DFT results

HfTa3Si2 (Fmm2), compare: mixture by RPBE → volume in RPBE 17.04 Å³ per atom, formation energy in RPBE -0.579 eV per atom
Ti5VC6 (C2/m), compare: elements by RPBE → volume in RPBE 10.12 Å³ per atom, formation energy in RPBE -0.719 eV per atom
Ni8Si (I4/mmm), compare: mixture by RPBE → volume in RPBE 11.10 Å³ per atom, formation energy in RPBE -0.170 eV per atom, largest moment on an atom in RPBE 0.42 μB
hexagonal Ni2In (P63/mmc), compare: mixture by RPBE → volume in RPBE 14.59 Å³ per atom, formation energy in RPBE -0.001 eV per atom [experimental value: volume 12.97 Å³/atom (diffraction)]
LaZnC (C2/m), compare: mixture by RPBE → volume in RPBE 21.21 Å³ per atom, formation energy in RPBE -0.246 eV per atom, largest moment on an atom in RPBE 0.00 μB
Mn5Al (Cmmm), compare: mixture by RPBE → volume in RPBE 12.68 Å³ per atom, formation energy in RPBE -0.077 eV per atom, largest moment on an atom in RPBE 2.55 μB
LaCoAl4 (Pmma), compare: mixture by RPBE → volume in RPBE 18.69 Å³ per atom, formation energy in RPBE -0.503 eV per atom [experimental value: volume 18.40 Å³/atom (diffraction)]
Ti2Ta4Al7 (R-3m), compare: mixture by RPBE → volume in RPBE 16.75 Å³ per atom, formation energy in RPBE -0.293 eV per atom, largest moment on an atom in RPBE 0.11 μB
Mg13Pt2 (P-1), compare: mixture by RPBE → volume in RPBE 22.28 Å³ per atom, formation energy in RPBE -0.273 eV per atom
Ba2Co(PO4)2 (P2_1/c), compare: mixture by RPBE → volume in RPBE 15.79 Å³ per atom, formation energy in RPBE -2.299 eV per atom, largest moment on an atom in RPBE 2.50 μB [experimental value: volume 14.55 Å³/atom (diffraction)]
MnFe2Co3 (P4/mmm), compare: elements by RPBE → volume in RPBE 12.02 Å³ per atom, formation energy in RPBE -0.097 eV per atom, largest moment on an atom in RPBE 3.18 μB